First-principles data

According to HSEsol, orthorhombic NaGe3P3 (space group Pmc2_1) has a calculated min. direct gap of 2.05 eV.

According to r2SCAN0, hexagonal La2O2S (space group P-3m1) (on the r2SCAN structure) has a calculated min. direct gap of 5.34 eV.

At the HSE06+D3 level, BaH2 (space group Pnma) shows a calculated min. direct gap of 4.38 eV.

According to DD-RSH-CAM with spin-orbit coupling, monoclinic InSb2Se4Br (space group C2/m) (on the r2SCAN+rVV10 structure) has a calculated min. direct gap of 1.66 eV. As measured, it has a band gap of 1.35 eV (UV-vis diffuse reflectance).

According to r2SCAN+D3, MgTe2O5 (space group Pbcn) has a calculated min. direct gap of 2.72 eV.

At the HSEsol level, SnP2S6 (space group R3) shows a calculated min. direct gap of 2.46 eV.

At the r2SCAN+D4 level, rhombohedral TlBiTe2 (space group R-3m) shows a calculated min. direct gap of 0.75 eV.

According to HSE, triclinic Ti4O7 (space group P-1) has a calculated min. direct gap of 1.47 eV.